DFT results

HISS gives a neutral missing tellurium atom (site 3 of 3) in copper germanium telluride [Cc] (36-atom simulation cell) a mean density of states in a window of roughly ±0.4 eV centred on E_F of 0.030 states/eV per atom. HSE03 gives the (11-20) surface of SrNiSi2 [R3m] (7.8 Å film) a mean density of states in a window of roughly ±0.2 eV centred on E_F of 0.409 states/eV per atom. PET-OMat-S (machine-learned potential) predicts that a neutral missing carbon atom in V₄AuAlC₂ [P6̄m2] (32-atom supercell, referenced to the pure elements) has an energy of formation of 2.72 eV. r2SCAN predicts that ScTa₂Fe₉ [C2/m] has a mean density of states in a window of roughly ±0.4 eV centred on E_F of 0.619 states/eV per atom, a DOS spin polarization near E_F of -5.37 % and a largest atomic spin magnetic moment of 2.473 μ_B. r2SCAN-L gives Au₂Cu [P6̄2m] a mean density of states in a window of roughly ±0.4 eV centred on E_F of 0.297 states/eV per atom. HSE06 gives AlSn₅Ge₈Te₁₄ [Cm] (large pair separation) a computed electronic gap between occupied and empty levels of 0.000 eV. r2SCAN+D3(BJ) gives a 2D sheet of PbMn₂I₆ [C2/m] (layer count 2) an ionization energy of 6.10 eV. PBEsol predicts that MgCu₂SiSSe₃ [Cm] has a bulk modulus K of 72 GPa. PBEsol gives an aluminum-for-magnesium substitution in MgZrCo₄ [F4̄3m] (site fraction 1/4) (remark: doubtful) a total magnetization of the cell of 11.21 μ_B. SevenNet-l3i5 (machine-learned potential) predicts that H₃InNF₃ [Aem2] has an enthalpy of formation of -1.53 eV per atom. HSE06 gives Mg₃Cd₂ZnTe₆ [P4̄m2] a computed largest E_g near the Fermi energy of 2.347 eV and a computed electronic gap between occupied and empty levels of 2.347 eV. LDA predicts that Cs2AlH3F2 [Amm2] (remark: doubtful: it includes the strain energy of another functional's geometry) has a mixing enthalpy with respect to P4/mmm Cs₂AlF₅ and P4/mmm Cs₂AlH₅ of 23.31 meV per atom. PBEsol predicts that Mg12CSe11 [P1] (close pair) has a total magnetization of the cell of 4 μ_B and a largest atomic spin magnetic moment of 1.201 μ_B. MACE-MPA-0 (machine-learned potential) predicts that the (100) surface of HfZrN2O [I4mm] (6.0 Å film) has an E_surf of 1.14 J/m2. r2SCAN predicts that a (010) slab of NiCuAl [Cmcm] (slab thickness = 11.7 Å) has an E_vac − E_F of 4.74 eV. TASK gives the (100) surface of MgZn2S2Te [Imm2] (10.0 Å film) an ionization energy of 5.37 eV. optPBE-vdW gives a sheet of GeSeTe [P21/m] (1 layer) (remark: doubtful: it includes the strain energy of another functional's geometry) an enthalpy of formation of 0.04 eV per atom. r2SCAN gives a (001) slab of rock-salt potassium bromide (slab thickness = 19.7 Å) an absorbed-to-incident intensity ratio I_abs/I_0 at 589 nm (free-standing film) of 0.000 % and an absorbed-to-incident intensity ratio I_abs/I_0 at 193 nm (free-standing film) of 4.913 %. MACE-MPA-0 (machine-learned potential) predicts that a neutral missing oxygen atom (site 3 of 4) in LaTi₂AlO₆ [Pmc2₁] (40-atom supercell, referenced to the pure elements) has an energy of formation of 6.11 eV. PBEsol gives the (11-20) surface of Sr2BiI [R-3m] (9.7 Å film) a conduction band minimum below the vacuum level of 2.88 eV. r2SCAN+D3(BJ) gives W₂MoS₄Te₂ [Cm] an enthalpy of formation of -0.69 eV per atom. HSE06+D3 predicts that a sheet of Hf2S3Te [C2/m] (1 layer) has a conduction band minimum below the vacuum level of 4.83 eV. r2SCAN predicts that a (010) slab of Bi₂InS₄Cl [C2/m] (slab thickness = 9.7 Å) has an average nearest-neighbor distance of 2.603 Å, a height difference between the highest and lowest nuclei in the film of 8.706 Å and a shortest nearest-neighbor distance of 2.387 Å. r2SCAN gives a 2D sheet of Nb₂Pt₂Se₃STe₄ (remark: doubtful: the cells may differ in a second way, such as a distortion that only some of them made, so their differences needn't come from the stated change) an average nearest-neighbor distance around Se (CN = 3) of 2.603 Å and an average nearest-neighbor distance around S (CN = 3) of 2.428 Å. LDA (VWN) gives the (001) surface of CaPdIn2 [Cmcm] (15.5 Å film) a mean density of states in a window of roughly ±0.2 eV centred on E_F of 0.542 states/eV per atom. PBEsol gives a calcium-for-magnesium substitution (11-fold site) in Mg₄Ag₂Cu [R3̄m] (site fraction 1/16) a mean density of states in a window of roughly ±0.4 eV centred on E_F of 0.345 states/eV per atom. PBEsol predicts that a (001) slab of La₃GeS₂ [Immm] (slab thickness = 6.3 Å) has an E_vac − E_F of 2.37 eV. HSE06 gives a neutral missing oxygen atom (4-fold site) in FeBiO₄ [Cmmm] (24-atom simulation cell) a mean density of states in a window of roughly ±0.4 eV centred on E_F of 0.019 states/eV per atom and a largest atomic spin magnetic moment of 4.181 μ_B. r2SCAN-L gives a neutral hafnium-on-scandium antisite in ScHfN [P3m1] (27-atom simulation cell) a mean density of states in a window of roughly ±0.4 eV centred on E_F of 0.700 states/eV per atom. HSE06@PBE gives a (010) slab of bismuth selenide iodide [Pnma] (slab thickness = 8.5 Å) a computed direct gap E_g,dir of 2.720 eV. As measured, BiSeI (Pnma) has a smallest direct gap of 1.39 eV (film, room-temperature photoluminescence peak). r2SCAN+D3(BJ) gives orthorhombic copper metagermanate (remark: not the ground state) a largest atomic spin magnetic moment of 0.713 μ_B. PBEsol predicts that Zn substituting for Al in Zr2InAl [P4/mmm] (1 in 8) has a mean density of states in a window of roughly ±0.4 eV centred on E_F of 0.679 states/eV per atom.